{"compound": "cubic antiperovskite potassium auride oxide", "system": "nitrogen substituting for oxygen, 1 out of 7", "method": "DFT (LDA)", "total spin moment ms of the cell [Bohr magnetons]": 1, "maximum local spin moment [Bohr magnetons]": 1.117}
{"compound": "Cd4MgSe6Zn", "space_group": "Cm, #8", "system": "neutral vacancy on the cadmium sublattice (site 4 of 4), 36-atom supercell", "method": "DFT-r2SCAN", "remark": "doubtful: the moment doesn't fit the electron count, so bands are partly filled on this k-mesh", "total spin moment ms of the cell [Bohr magnetons]": 1.11, "maximum local spin moment [Bohr magnetons]": 0.179}
{"compound": "C2GeSi3", "space_group": "I-4m2, #119", "system": "(100) facet, t_film = 4.9 Å", "method": "DFT-PBEsol", "electronic DOS in a window of about ±0.2 eV centered on the Fermi energy [states/eV per atom]": 0.293}
{"compound": "AgAlCu", "system": "(100)-oriented film, ~8 Å thick, outermost Ag replaced by Ir", "method": "DFT (LDA)", "electronic DOS in a window of about ±0.2 eV centered on the Fermi energy [states/eV per atom]": 0.423}
{"compound": "AlIn3Sn4Sr4", "space_group": "P3m1, #156", "method": "DFT-PBEsol", "heat of formation [eV atom⁻¹]": -0.53}
{"compound": "O6Ti3Y", "space_group": "R3, #146", "method": "DFT-PBEsol", "remark": "doubtful: it includes the strain energy of another functional's geometry", "ΔE_mix vs. R-3c Y2O3 and R-3c Ti2O3 [meV atom⁻¹]": 80.33}
{"compound": "Cu3IrPt2", "space_group": "P3m1, #156", "system": "gallium substituting for platinum (next to 6 Cu and 6 Pt), x_Ga = 12.5%", "method": "DFT-PBE", "electronic DOS in a window of about ±0.4 eV centered on the Fermi energy [states/eV per atom]": 0.758, "maximum local spin moment [Bohr magnetons]": 0.008}
{"compound": "Hf2Pt2S7Se", "system": "two-dimensional crystal", "method": "PW91", "remark": "doubtful: it includes the strain energy of another functional's geometry", "mixing energy relative to isostructural HfPtSe4 and HfPtS4 sheets [meV atom⁻¹]": -12.36}
{"compound": "Mg2HgZnSe4", "space_group": "Cm", "method": "SevenNet-l3i5+D3(BJ) (machine-learned potential)", "atomic volume [Å3/atom]": 26.0}
{"compound": "CdNSbSi", "space_group": "P3m1, #156", "system": "(11-20) facet, t_film = 5.9 Å", "method": "DFT-PBE", "computed bandgap energy [eV]": 0.81}
{"compound": "HfTiO4", "space_group": "C2/m", "system": "(001) surface, 21.6 Å film", "method": "DFT-PBE", "ionization potential [eV]": 6.19}
{"compound": "GeHfO4", "space_group": "P21/m", "system": "(010) surface, 7.8 Å film", "method": "DFT-PBEsol", "ionization potential [eV]": 7.36}
{"compound": "MgCdZn2O4", "space_group": "P3m1", "method": "DFT-PBE", "heat of formation [eV atom⁻¹]": -1.59}
{"compound": "AlBN2", "space_group": "Pm, #6", "system": "carbon substituting for nitrogen (4-fold site), 1 out of 16", "method": "DFT-r2SCAN", "lattice parameter a [Å]": 3.175, "lattice parameter b [Å]": 2.803, "c-axis length [Å]": 4.516, "mean distance between the dopant and its 2 nearest neighbours [Å]": 1.668, "relative change in volume per atom [%]": 1.959}
{"compound": "CuPt-ordered As2GaIn", "system": "(11-20) facet, t_film = 4.2 Å", "method": "HSEsol", "electron affinity χ [eV]": 3.48}
{"compound": "BiF2N2Sb", "space_group": "C2/c, #15", "method": "PET-MAD-S 1.6+D3(BJ) (machine-learned potential)", "remark": "without LO-TO splitting", "highest phonon wavenumber at q = 0 (without LO–TO splitting) [cm⁻¹]": 712}
{"compound": "BeCo2O3", "space_group": "Imm2", "system": "neutral Co vacancy, 30-atom cell", "method": "DFT-PBEsol", "remark": "doubtful: the moment doesn't fit the electron count, so bands are partly filled on this k-mesh", "total spin moment ms of the cell [Bohr magnetons]": 3.401, "maximum local spin moment [Bohr magnetons]": 2.369}
{"compound": "Ge2PdRu", "space_group": "P21, #4", "system": "(100) facet, t_film = 9.8 Å", "method": "PET-OMat-S (machine-learned potential)", "γ_surf [J m-2]": 0.88}
{"compound": "Ge2LaPd2", "space_group": "I4/mmm, #139", "system": "zirconium substituting for lanthanum, 1 out of 5", "method": "DFT-r2SCAN", "electronic DOS in a window of about ±0.4 eV centered on the Fermi energy [states/eV per atom]": 0.502}
{"compound": "Na3As-type sodium phosphide", "system": "(0001) facet, t_film = 13.3 Å", "method": "HSE03", "computed minimum vertical band gap [eV]": 0.861}
{"compound": "MoSSe", "space_group": "P-6m2, #187", "method": "rev-vdW-DF2", "computed width of the largest electronic gap close to EF [eV]": 0.668, "computed energy gap between occupied and unoccupied states [eV]": 0.668, "observed": "MoSSe (P3m1): band gap = 1.96 eV (film, 1 layer, 13 K, scanning tunnelling spectroscopy)"}
{"compound": "NiZr", "system": "(001)-oriented film, ~8 Å thick", "method": "DFT (LDA)", "electronic DOS in a window of about ±0.2 eV centered on the Fermi energy [states/eV per atom]": 0.956}
{"compound": "CoCuSi4", "space_group": "R-3m, #166", "system": "nickel substituting for cobalt, 1 out of 4", "method": "DFT-PBEsol", "energy of substitution [eV]": 0.54}
{"compound": "GaAl2PAs2", "space_group": "Imm2", "method": "DFT-PBE", "heat of formation [eV atom⁻¹]": -0.47}